Computed values

formula  symmetry  case  theory  remark  result  measured
titanium molybdenum silicide TiMoSi2  Pmm2  -  DFT-LDA  -  density of states within about 0.2 eV of the Fermi level 0.468 states/eV per atom; mean Fermi velocity 5.184 10⁵ m/s  -
ordered Mg0.25Cd0.75S0.5Se0.5  R-3m  -  DFT (PBEsol)  -  density of states within about 0.2 eV of the Fermi level 0.067 states/eV per atom  -
vanadium arsenide VAs4  C2/c  -  PBEsol+SOC  -  density of states within about 0.2 eV of the Fermi level 0.487 states/eV per atom  -
intermetallic Cr2Fe  Cmcm  -  DFT-LDA  -  density of states within about 0.2 eV of the Fermi level 1.360 states/eV per atom; spin polarisation near the Fermi level 34.34 %; largest spin moment on one atom 1.257 μB  -
intermetallic FePtNi  I4mm  -  HSE06 hybrid DFT  doubtful: it relaxed to a cell whose proportions differ from the given one's by over 8%  density of states within about 0.2 eV of the Fermi level 0.268 states/eV per atom; spin polarisation near the Fermi level -30.26 %; shear modulus (Hill average) 85.62 GPa; Young's modulus (Hill average) 223.9 GPa; elastic constant C11 313.7 GPa; elastic constant C12 115.3 GPa  -
intermetallic Co2PdPt5  I4/mmm  +2.4% strain along [001], no Poisson relaxation  r²SCAN+rVV10  -  density of states within about 0.2 eV of the Fermi level 0.782 states/eV per atom; spin polarisation near the Fermi level -20.29 %; largest spin moment on one atom 2.290 μB; uniaxial stress, positive in tension 7.526 GPa  -
intermetallic HfNb4  R-3m  -  HSE06 hybrid DFT  -  density of states within about 0.2 eV of the Fermi level 1.132 states/eV per atom  -
intermetallic RuRh3Al4  P4/mmm  -  vdW-DF-cx  -  density of states within about 0.2 eV of the Fermi level 0.231 states/eV per atom  -
rhombohedral LaFeO3  R-3c  +2.4% (0001) biaxial strain, out-of-plane dimension fixed  vdW-DF-C09  -  density of states within about 0.2 eV of the Fermi level 0.568 states/eV per atom; spin polarisation near the Fermi level -53.22 %; largest spin moment on one atom 3.303 μB  unstrained LaFeO3 (Pnma): ordered moment 4.65 μB (for Fe, 43 K, neutron powder diffraction)
S1 Se5 Ti3  P3m1  at 2 GPa  rVV10  -  density of states within about 0.2 eV of the Fermi level 0.332 states/eV per atom  -
C4 Mo2 Nb1 Si1  P3m1  -  optB86b-vdW  -  density of states within about 0.2 eV of the Fermi level 0.127 states/eV per atom  -
intermetallic MgHfPt4Zn2  P4/mmm  -  HISS  -  density of states within about 0.2 eV of the Fermi level 0.234 states/eV per atom  -
intermetallic La3ZnIn2  P4/mmm  -  SCAN+rVV10  -  density of states within about 0.2 eV of the Fermi level 0.815 states/eV per atom  -
CdGeBi2  I-42d  -  DFT (PBEsol)  -  density of states within about 0.2 eV of the Fermi level 0.133 states/eV per atom  -
layered LiMoO2  R-3m  at 6 GPa  HSE06 hybrid DFT  -  density of states within about 0.2 eV of the Fermi level 0.178 states/eV per atom; mean Fermi velocity 8.509 10⁵ m/s  -
ordered MoGe0.5Si1.5  C2  -  HSE03+SOC  -  density of states within about 0.2 eV of the Fermi level 0.139 states/eV per atom  -
intermetallic Nb2Au3  Immm  -  r²SCAN+SOC  -  density of states within about 0.2 eV of the Fermi level 0.687 states/eV per atom  -
PdAuPtSn2  P3m1  -  r2SCAN meta-GGA  -  density of states within about 0.2 eV of the Fermi level 0.318 states/eV per atom  -
magnesium indium phosphide MgIn2P2  P6_3/mmc  -  DFT (PBEsol)  -  density of states within about 0.2 eV of the Fermi level 0.061 states/eV per atom; shear modulus (Hill average) 32.91 GPa; Young's modulus (Hill average) 83.82 GPa; elastic constant C11 111.2 GPa; elastic constant C12 37.44 GPa; elastic constant C13 32.81 GPa  -
palladium telluride Pd2Te  P6_3/mmc  -  r²SCAN-L  -  density of states within about 0.2 eV of the Fermi level 0.631 states/eV per atom  -
intermetallic Nb5Ru  P4/mmm  uniaxially strained by +1.6% along [100]  DFT (PBEsol)  -  density of states within about 0.2 eV of the Fermi level 0.771 states/eV per atom; energy relative to the unstrained cell 2.614 meV/atom; uniaxial stress, positive in tension 2.906 GPa  -
intermetallic FeRh3Al2  P4/mmm  -  DFT (PBEsol)  -  density of states within about 0.2 eV of the Fermi level 0.517 states/eV per atom; spin polarisation near the Fermi level -64.69 %; shear modulus (Hill average) 101.9 GPa; Young's modulus (Hill average) 264.2 GPa; elastic constant C11 314.6 GPa; elastic constant C12 158.1 GPa  -
intermetallic SrPtCu  P-6m2  same cell size and shape as SrPtZn  r2SCAN meta-GGA  -  density of states within about 0.2 eV of the Fermi level 0.359 states/eV per atom; mean Fermi velocity 7.110 10⁵ m/s; Drude plasma energy (mean over directions) 4.572 eV; Drude plasma energy (in the basal plane) 5.101 eV; Drude plasma energy (along c) 3.265 eV; resistivity times mean free path, ρλ (mean over directions) 17.57 10⁻¹⁶ Ω m²  -
YCuNiGe2  I-4m2  -  HSE03  -  density of states within about 0.2 eV of the Fermi level 0.303 states/eV per atom  -